First-principles data

Within CHGNet 0.3.0 (machine-learned potential), RuNi (P4/mmm, tetragonal) is found to have a V/N of 12.3 A^3/atom.
Within PBE, VSc (Pm-3m) (remark: not the ground state) is found to have an average DOS within approximately ±0.2 eV of the Fermi level of 1.182 states/eV per atom, a ⟨vF⟩ of 2.668 10⁵ m/s, a spin polarization near the Fermi level of 15.62 % and a maximum site-projected spin moment of 2.124 Bohr magnetons.
Within LDA, beta-brass (CuZn) is found to have a V/N of 11.8 A^3/atom. In the lab, it shows a volume of 12.77 Å³/atom (diffraction).
Within PBEsol, LiPd₂Pb (Fm3̄m, cubic) is found to have a lowest zone-center optical phonon frequency (negative if imaginary) of 104.9 cm-1.
Within PBEsol, B2 caesium chloride (under 6 GPa pressure) is found to have a GH of 23.17 GPa, a polycrystalline Young's modulus (Hill) of 59.71 GPa, a C11 of 69.41 GPa, a C12 of 35.80 GPa and a C44 of 28.74 GPa. Measurements on CsCl (CsCl type, Pm-3m) at ambient pressure find a C44 of 8.04 GPa (single crystal, 298 K). Measurements on CsCl (Pm-3m) at ambient pressure find a C11 of 36.44 GPa (single crystal, 298 K) and a C12 of 9.2 GPa (single crystal, 293 K, ultrasonic). Measurements on CsCl (cubic, Pm-3m) at ambient pressure find a shear modulus of 10 GPa (polycrystal, 293 K) and a Young's modulus of 25 GPa (polycrystal, 293 K).
Li₂PdH₂ (I4/mmm, tetragonal) was studied in r2SCAN, where its electrical resistivity at 300 K equals 11.2 micro-ohm cm.
D022 tantalum trialuminide was studied in PBEsol (remark: doubtful), where its basal-plane resistivity due to electron-phonon scattering at room temperature equals 24.33 micro-ohm cm, its e-ph resistivity at room temperature (I ∥ c) equals 22.42 micro-ohm cm, its electron-phonon mass enhancement parameter λ equals 0.120 and its mean free path le of conduction electrons at room temperature equals 30.02 nm. As measured, it has a resistivity of 141.9 μΩ cm.
Within LAK, SrGaSiH (P3m1, trigonal) is found to have a V/N of 19.3 A^3/atom. When it is measured, the volume is 19.00 Å³/atom (diffraction).
rhombohedral potassium metaniobate (R3m, rhombohedral) (ε_biax = -0.75% in the (0001) plane) was studied in RPBE, where its calculated bandgap equals 2.77 eV.
Within PET-OMAD-S (machine-learned potential), rock-salt yttrium monoarsenide is found to have a V/N of 23.8 A^3/atom. Measurements on it find a volume of 24.21 Å³/atom (diffraction).
Within PBE, cubic SrF2 (Fm-3m) (at 12 GPa) is found to have a lowest zone-center optical phonon frequency (negative if imaginary) of 285.5 cm-1.
Within PET-MAD-S 1.6 (machine-learned potential), Hf₂VN₃ (P3̄m1, trigonal) is found to have a lowest zone-center optical phonon frequency (negative if imaginary) of 99.61 cm-1.
Within vdW-DF, antifluorite disodium selenide (Fm3̄m, cubic) (under 2 GPa pressure) (remark: doubtful) is found to have a mh* (harmonic average over directions) of 0.842 m_e.
zinc-blende ZnO ((001) in-plane biaxial strain of +2.4%, no out-of-plane cell relaxation) was studied in Tersoff (force field), where its strain energy equals 12.56 meV atom⁻¹ and its direction-averaged in-plane stress σip (positive for tension) equals 6.725 GPa.
AgCuRu (P3m1) was studied in PBEsol (remark: doubtful), where its electrical resistivity at 300 K equals 21.5 micro-ohm cm.
Al₃SbAs₂ (I4̄m2, tetragonal) was studied in PBEsol (remark: doubtful), where its one-third of the trace of the high-frequency dielectric tensor equals 10.72 and its direction-averaged n(0) equals 3.274.